Computed values

HSE06 predicts that Ag2AuCu [P4/mmm] has a theoretical VBM–CBM gap of 0.00 eV.
MACE-MPA-0 (machine-learned potential) predicts that In3BP4 [P-4m2] has a second-order elastic constant C44 of 34.91 GPa, a ν_VRH of 0.335, an empirical Vickers hardness estimate of 4.224 GPa, a longitudinal sound speed in the polycrystalline material of 5.054 km s⁻¹, an isotropic aggregate VS of 2.515 km s⁻¹ and a Debye characteristic temperature from elastic data of 297.7 K.
r²SCAN gives VNb3C2P2 [P3m1] (remark: without LO-TO splitting) a highest phonon wavenumber at q = 0 (without LO–TO splitting) of 610 cm-1.
r²SCAN predicts that Be2Zn3CdSe3STe2 [P1] has a theoretical VBM–CBM gap of 1.99 eV.
r²SCAN predicts that B5N3P2 [Cm] has a formation energy of -0.57 eV per atom.
r²SCAN predicts that TaTiC2 [Pmmn] has a D(E) averaged from about 0.2 eV below to about 0.2 eV above EF of 0.267 states/eV per atom.
mBEEF gives Mg4ZnSe5 [R3m] (P = 1.5 GPa) a volume of 24.9 Å3/atom.
GW (G0W0 from r2SCAN) predicts that CaCd2ZnSe4 [R3m] (at 1 GPa) has a theoretical VBM–CBM gap of 1.97 eV.
PBEsol+DMFT gives MnFe2Ga [Fm-3m] (remark: not the ground state) a maximum PM-phase persistent d-shell moment of 2.478 Bohr magnetons and a largest instantaneous d-shell magnetic moment of 2.891 Bohr magnetons.
OFR2 predicts that LaYRuPd [F-43m] has a volume of 21.4 Å3/atom.
When Zn4CdS5 (alloy, F-43m) is measured, the band gap is 3.25 eV (film, 190 nm, optical absorption). HSE06 gives Zn4CdS5 [I-4m2] a theoretical VBM–CBM gap of 2.95 eV.
r²SCAN predicts that GaAlAsSb [R3m] (biaxial ε∥ = -3%, (0001) plane) has an ε⊥ (normal to the (0001) plane) of 1.469 %.
MVS predicts that YGaN2 [P-4m2] (uniaxial [100] strain of +1%, laterally clamped) has a theoretical minimum direct band gap of 2.325 eV.
In the lab, Fe0.2Ni0.8 (alloy, Fm-3m) shows a saturation moment per atom of 1.04 μB. AM05 predicts that FeNi4 [Immm] has a total magnetic moment per atom of 1.03 μ_B/atom.
MACE-MPA-0 (machine-learned potential) gives SrCaMgN6C6O6 [R3] a formation energy of -1.31 eV per atom.
PET-OMat-S (machine-learned potential) gives In2AsN [P4/mmm] a volume of 18.9 Å3/atom.
HSE06 gives beryllium monosulfide [P4_2/mnm] a theoretical minimum direct band gap of 4.946 eV.
HSE06 gives WRu2Ir [Cmcm] a formation energy of -0.31 eV per atom.
OFR2 gives TiMo2V [F-43m] a D(E) averaged from about 0.2 eV below to about 0.2 eV above EF of 1.316 states/eV per atom and an average electron speed at the Fermi level of 4.280 10⁵ m/s.
mBEEF gives InGeBiS [P3m1] (remark: doubtful: it includes the strain energy of another functional's geometry) a formation energy of -0.19 eV per atom.
MACE-MPA-0 (machine-learned potential) predicts that BaFeAsO6 [P312] (remark: not the ground state) has a lowest optical phonon frequency at Γ (imaginary shown as negative) of 83.89 cm-1.
HSE06 predicts that dipotassium hexafluorostannate [P-31m] has a theoretical minimum direct band gap of 7.941 eV.
HSE06 gives SrNiSO6 [P312] (remark: without LO-TO splitting) a highest phonon wavenumber at q = 0 (without LO–TO splitting) of 806 cm-1.
PET-MAD-S 1.6 (machine-learned potential) gives AgHg2LuSe2S2 [Cm] a volume of 27.2 Å3/atom.